DFT results

Q: What does N12 give for LuInS2 (space group No. 160)?
A: The calculated smallest direct gap is 1.897 eV.

Task: estimate the DD-r2SCANH result for YScV2O8 (space group No. 82) (+1.5% equibiaxial strain in (001), other strain components zero).
Answer: calculated smallest direct gap 4.682 eV

Q: What does HSE06 give for In3AlAs3P (space group No. 160)?
A: The calculated smallest direct gap is 0.952 eV.

Task: estimate the HSE06 result for K4SiGeSb4 (space group No. 23) (using the K4SiGeAs4 cell parameters).
Answer: calculated smallest direct gap 0.753 eV

Task: estimate the GW (G0W0@PBE) result for chalcopyrite-type LiPN2.
Answer: calculated smallest direct gap 6.178 eV

Q: What does LDA give for La6MoO12 (space group R-3)?
A: The calculated smallest direct gap is 2.498 eV.

Task: estimate the QSGW result for ScInAlN3 (space group No. 156).
Answer: calculated smallest direct gap 4.030 eV

Q: What does GW (G0W0@r2SCAN) give for CdGaAsSe (space group No. 160)?
A: The calculated smallest direct gap is 1.143 eV.

Task: estimate the B1WC result for Pd3PtAg2S6 (space group No. 164) (under 16 GPa) (remark: doubtful).
Answer: calculated smallest direct gap 0.674 eV

Q: What does LDA give for GaAlB3N5 (space group No. 160) (under 10 GPa)?
A: The calculated smallest direct gap is 3.443 eV.

Task: estimate the HSE06 result for YScCO (space group P63mc) (on the lattice of YAlCO).
Answer: calculated smallest direct gap 2.519 eV

Task: estimate the mBEEF result for AlN (space group No. 225) (-3.6% equibiaxial strain in (001), other strain components zero).
Answer: calculated smallest direct gap 7.737 eV
In experiments on AlN (F-43m), the smallest direct gap is 5.93 eV (film, spectroscopic ellipsometry).

Task: estimate the HSE06 result for ordered In0.6Al0.4As (space group No. 160) (uniaxial strain ε = +4.5% along [0001]).
Answer: calculated smallest direct gap 0.593 eV, energy relative to the unstrained cell 18.01 meV/atom and uniaxial stress, positive in tension 4.881 GPa

Task: estimate the CAM-B3LYP result for MgHg2Te3 (space group No. 36).
Answer: calculated smallest direct gap 3.390 eV, shear modulus (Hill average) 16.78 GPa, Young's modulus (Hill average) 44.27 GPa, Poisson's ratio (Hill average) 0.319, longitudinal speed of sound in a polycrystal 3.142 km/s and transverse speed of sound in a polycrystal 1.618 km/s

Q: What does r2SCAN0 give for GaS (space group No. 160) (biaxial ε_∥ = +3%, (0001) plane)?
A: The calculated smallest direct gap is 2.874 eV.
In experiments on unstrained GaS (P63/mmc), the smallest direct gap is 2.92 eV (modulated reflectance at room temperature).

Q: What does PBEsol give for Li4CdN2 (space group No. 166)?
A: The calculated smallest direct gap is 1.453 eV.

Task: estimate the LDA result for zinc-blende MgO.
Answer: calculated smallest direct gap 3.544 eV
Measurements on MgO (Fm-3m) find a band gap of 7.8 eV (direct).

Task: estimate the HSE06 result for CaMgSe2 (space group No. 166) (using the CaMgS2 cell parameters).
Answer: calculated smallest direct gap 4.280 eV

Q: What does r2SCAN give for AgAlSiSe4 (space group No. 82)?
A: The calculated smallest direct gap is 2.715 eV.

Q: What does HSE06+D3(BJ) give for HfZrSnS6 (space group No. 146) (under 2 GPa)?
A: The calculated smallest direct gap is 1.827 eV.

Task: estimate the r2SCAN+D3(BJ) result for monoclinic Sc2O3.
Answer: calculated smallest direct gap 4.312 eV
In experiments on Sc2O3 (Ia-3), the band gap is 5.7 eV.

Task: estimate the HSE06 result for CsMgBr3 (space group P63/mmc) (on the lattice of CsMgI3).
Answer: calculated smallest direct gap 4.818 eV

Task: estimate the HSE06 result for Ba2Ag5LaSe5S (space group No. 8).
Answer: calculated smallest direct gap 2.118 eV and hole mass (harmonic mean over directions) 0.592 m_e

Q: What does HSE06 give for CsClBr6 (space group No. 166)?
A: The calculated smallest direct gap is 2.419 eV.

Task: estimate the r2SCANh+SOC result for wurtzite CdTe (biaxial ε_∥ = +3%, (11-20) plane).
Answer: calculated smallest direct gap 1.203 eV, energy relative to the unstrained cell 12.59 meV/atom and mean in-plane stress, positive in tension 1.920 GPa
Measurements on CdTe (P63mc) find a band gap of 1.47 eV (film, UV-Vis absorption).

Task: estimate the r2SCAN result for Mg2Cd3Se2Te3 (space group No. 44).
Answer: calculated smallest direct gap 1.544 eV

Q: What does DD-r2SCANH give for CsPbGaCl6 (space group No. 149) (using the CsPbInCl6 cell parameters)?
A: The calculated smallest direct gap is 6.805 eV.

Task: estimate the GW (G0W0@HSE06) result for double perovskite Ba2ScTaO6.
Answer: calculated smallest direct gap 5.258 eV
Experiment gives Ba2ScTaO6 (Fm-3m) a band gap of 4.66 eV (powder, diffuse reflectance).

Q: What does HSE06+D3(BJ) give for AlGaTe3 (space group No. 36)?
A: The calculated smallest direct gap is 1.239 eV, the hole mass (harmonic mean over directions) is 0.458 m_e, the shear modulus (Hill average) is 18.57 GPa, the Young's modulus (Hill average) is 48.04 GPa and the Poisson's ratio (Hill average) is 0.293.

Task: estimate the DD-r2SCANH result for Cd2Al2O5 (space group Ima2) (on the lattice of Ca2Al2O5).
Answer: calculated smallest direct gap 3.526 eV

Q: What does M06-SX give for AuInSe2 (space group No. 166)?
A: The calculated smallest direct gap is 1.365 eV.

Q: What does HSE06 give for CaCdAsH (space group No. 186)?
A: The calculated smallest direct gap is 1.929 eV.